Computed values

La3ScNi3Pt in Pmm2 by DFT-r2SCAN -> density 7.93 g/cm3, formation energy with respect to competing phases 86 meV per atom, atomisation energy per atom 4.94 eV per atom, density of states at the Fermi level 0.78 per eV per atom
Bi2Ge2S5 in P-3m1 by r2SCAN+D4 -> density 5.65 g/cm3, formation energy with respect to competing phases 90 meV per atom
YMg2TaO6 in Pc by DFT-r2SCAN -> magnetization M 0.00 μB per atom
AlZr3GeSiSe3 in Pmn21 by DFT-r2SCAN -> heat of formation -1.15 eV per atom
Na2Hf8C7O2 in R-3m by r2SCAN+rVV10 -> calculated bandgap 0.00 eV
Ba3Nb8HO13 in Cmmm by DFT-r2SCAN -> magnetization M 0.00 μB per atom
Ta3Pt in P4/nmm, (001) face by DFT-r2SCAN -> workfunction 4.84 eV
Cs2GaTaSe4S in C2 by r2SCANh -> calculated minimum direct band gap 1.15 eV, density 4.84 g/cm3, formation energy with respect to competing phases 17 meV per atom
ZrGa in Cmcm by DFT-r2SCAN -> heat of formation -0.73 eV per atom
NbCu2Hg2 in I4/mmm by DFT-r2SCAN -> volume 17.0 Å³ per atom
Li6UZr2N6 in P-31m by DFT-r2SCAN -> bulk modulus 131 GPa
Zr5CTe3 in Pnma by DFT-PBEsol -> heat of formation -0.83 eV per atom
Rb11Al10Si10 in I4/m by r2SCAN+rVV10 -> volume 38.6 Å³ per atom
LiIrCuZn3 in P3m1 by DFT-r2SCAN -> magnetization M 0.00 μB per atom
HgBe3Te4 in I-42m, interstitial hydrogen atom by the study of a defect in HSE06 (with r2SCAN+rVV10's lattice and size correction) -> donor level below the CBM (HSE06) 1.18 eV, acceptor transition level of the defect above the valence band maximum (HSE06) 0.74 eV, HSE06 energy separation between the deepest defect level and the nearest band edge 0.74 eV, H⁺ interstitial formation energy at the valence band edge with respect to gas-phase H2 (HSE06 hybrid functional) 1.30 eV
L21 Ni2ZnGe by DFT-PBEsol -> density 9.05 g/cm3, formation energy with respect to competing phases 43 meV per atom, density of states at the Fermi level 0.47 per eV per atom
YCuO3 in P63cm by r2SCAN+U -> volume 12.2 Å³ per atom
GaTaW8Se3S15 in P-3m1 by DFT-r2SCAN -> density 6.69 g/cm3, formation energy with respect to competing phases 31 meV per atom, atomisation energy per atom 5.37 eV per atom
Mg2GaPN4 in Pmn21, substitutional iron on the gallium site by the study of a defect (r2SCAN, against HSE06's band edges) -> ΔH_f of the defect at E_F = E_VBM + E_g/2 in its most favorable growth limit 1.10 eV
LaSiO3F in P-62c by DFT-r2SCAN -> bulk modulus 115 GPa
ZnGa4GeSi3O15 in P21/m by DFT-HSE06 -> magnetization M 0.00 μB per atom
TlAgCdTe2 in Pnma, (101) surface by r2SCAN+rVV10 -> surface formation energy 0.37 J m⁻²
Li3Zn4AsS8 in P-4, (111) surface by DFT-r2SCAN -> surface formation energy 0.42 J m⁻²
Mg2MnN2 in Immm by r2SCAN+rVV10 -> density 3.88 g/cm3, formation energy with respect to competing phases 29 meV per atom, atomisation energy per atom 4.18 eV per atom
Zr3GaN in Cmcm, (011) face by DFT-r2SCAN -> workfunction 3.60 eV
half-Heusler MgPtSb, (111) face by DFT-r2SCAN -> surface formation energy 0.90 J m⁻²
Bi2MoO6 in C2 by r2SCAN+D4 -> heat of formation -1.74 eV per atom
Al15GeTe8S16 in Cm by r2SCAN+rVV10 -> modulus of rigidity 20 GPa, Young's modulus 50 GPa
InAl4N5 in I-4 by r2SCANh -> calculated bandgap 4.13 eV [measured: Al0.8In0.2N (alloy, P63mc): band gap = 4.24 eV (film, along c, 300 K, spectroscopic ellipsometry)]
KAcTe2 in R-3m, substitutional antimony on the tellurium site by the study of a defect (r2SCAN+rVV10, against HSE06's band edges) -> ΔH_f of the defect at E_F = E_VBM + E_g/2 in its most favorable growth limit 1.05 eV
AcNi2B2C in I4/mmm, (110) face, no spin by DFT-r2SCAN -> surface formation energy 1.20 J m⁻²
ScHfSi in P4/nmm, (001) face by DFT-r2SCAN -> surface formation energy 1.06 J m⁻²